DFT results

According to r2SCAN, CuZn2NiS4 (No. 121) has a ρ of 4.31 g/cm3, an energy above the lowest-energy combination of other phases of 65 meV per atom and a cohesive energy of 3.54 eV atom⁻¹. At the r²SCAN+U ΔSCF, scaled to measurement level, BaSrCaH4Cl2 (I4mm) shows an estimated energy of the first Ce³⁺ 4f–5d absorption band of 2.02 eV. According to r²SCAN+rVV10, K5AuSe2 (No. 140) has a magnetization M of 0.00 μ_B/atom. At the r2SCAN level, Ti9C6Sb2Cl4 (No. 12) shows a ρ of 4.85 g/cm3, an energy above the lowest-energy combination of other phases of 150 meV per atom, a cohesive energy of 5.72 eV atom⁻¹ and a total DOS at the Fermi energy of 0.39 per eV per atom. At the r2SCAN level, the (100) surface of BiInS2 (P21/m) (remark: on (100), next to In and S) shows a dissociative adsorption barrier of gas-phase H2 (r2SCAN) of 0.88 eV, an energy of dissociatively adsorbed H2 with adjacent fragments, using the r²SCAN functional of 0.62 eV and a transition-state energy E_TS for dissociative adsorption of H2 (r²SCAN) of 0.88 eV. According to a search for surface states (r²SCAN+rVV10), MgBe4Se2S3 (No. 36) (remark: may differ on a face or cut of like energy) has a calculated portion of the bandgap spanned by surface states of 0.14 eV, a calculated extent of occupied surface states into the band gap of 0.00 eV and a calculated energy depth to which empty surface states extend into the bandgap of 0.14 eV. According to HSE06, InGa7As8 (F-43m) has a calculated bandgap of 1.14 eV. According to r²SCAN+rVV10, a neutral vacant magnesium site in Mg2MnN2 (No. 71) has a change in net spin moment caused by a single vacancy of 0.10 Bohr magnetons. According to r2SCAN, La2Pd3Hg5 (No. 72) has a V/N of 22.9 Å³/atom. According to r2SCAN, La2GeSe (No. 141) has a ρ of 5.97 g/cm3, an energy above the lowest-energy combination of other phases of -20 meV per atom, a cohesive energy of 5.26 eV atom⁻¹ and a total DOS at the Fermi energy of 0.15 per eV per atom. According to HSE06, Li2ZnSiS4 (No. 31) has a calculated direct gap E_g^dir of 4.15 eV. At the PBEsol, at the ground state's structure level, SrCaBN2Cl (Pnma) shows an estimated E_C − E_5d(Ce³⁺) of 0.63 eV. According to r²SCAN+rVV10, Cs2Zn13Al2 (P321) has a magnetization M of 0.00 μ_B/atom. At the r²SCANh level, Ca23ZrW7PoO48 (No. 2) shows a magnetization M of 0.00 μ_B/atom. According to r2SCAN, HfSiAs (P4/nmm) has a heat of formation of -0.75 eV atom⁻¹. At the r2SCAN level, lithium metaborate (No. 122) shows an elastic shear modulus of 121 GPa and a Young's modulus of elasticity of 294 GPa. According to r2SCAN, K3Ag3Bi2 (No. 166) has a ρ of 5.53 g/cm3, an energy above the lowest-energy combination of other phases of -6 meV per atom and a cohesive energy of 2.31 eV atom⁻¹. According to r2SCAN, SrCa2(O2)3 (No. 15) has a hole self-trapping energy of 0.93 eV and a self-trapped hole level depth of 2.28 eV. At the r2SCAN level, a neutral vacant nitrogen site in Na5Ca7Co4N12 (No. 6) shows a change in net spin moment caused by a single vacancy of 1 Bohr magnetons. According to r2SCAN, Fe5Pd3 (No. 12) has a ρ of 9.33 g/cm3, an energy above the lowest-energy combination of other phases of 42 meV per atom, a cohesive energy of 4.51 eV atom⁻¹ and a total DOS at the Fermi energy of 0.59 per eV per atom. According to an estimate of Ce³⁺'s light (PBEsol ΔSCF and a learned potential's force constants), CaAlO(BO3) (No. 37) has an estimated ΔE_Stokes(Ce³⁺) of 0.17 eV and an estimated spectral width of each of the two luminescence bands of trivalent cerium at 300 K of 173 meV. At the r2SCAN level, a (103)-oriented surface of Ba2Cd3O5 (No. 71) shows a surface energy γ of 0.68 J/m2. At the r2SCAN level, BaMg2Cl6 (No. 162) shows an elastic shear modulus of 13 GPa and a Young's modulus of elasticity of 35 GPa. At the r²SCAN+rVV10 level, MgCd2ZnTe4 (I-4) shows a magnetization M of 0.00 μ_B/atom. At the r2SCAN level, AgNpO4 (P21/c) shows an elastic shear modulus of 17 GPa and a Young's modulus of elasticity of 48 GPa. At the r²SCAN+U level, SrCo2O4 (P21/m) shows a V/N of 11.1 Å³/atom. At the r2SCAN level, Ti6Ni17Ge7 (No. 107) shows a ρ of 8.11 g/cm3, an energy above the lowest-energy combination of other phases of 24 meV per atom, a cohesive energy of 4.97 eV atom⁻¹ and a total DOS at the Fermi energy of 0.56 per eV per atom. According to r²SCAN+rVV10, BiGeTe2 (P-3m1) has an elastic shear modulus of 14 GPa and a Young's modulus of elasticity of 36 GPa. According to LDA, Ti2GaGe (No. 123) has a heat of formation of -0.54 eV atom⁻¹. At the r²SCAN+rVV10 level, sodium tetratitanate (No. 165) shows an average sound velocity v_m of 4.19 km s⁻¹, a longitudinal sound velocity along the fastest direction of 8.04 km s⁻¹, a minimum acoustic velocity v_min over all propagation directions of 3.34 km s⁻¹, a characteristic acoustic impedance of the polycrystalline material of 26.6 MRayl and a minimum lattice thermal conductivity at 300 K (Cahill model) of 1.29 W/(m·K). At the r2SCAN level, MgRe2N4 (P-3m1) shows a V/N of 10.4 Å³/atom. According to r²SCAN+rVV10, In7Te10 (No. 155) has a magnetization M of 0.00 μ_B/atom.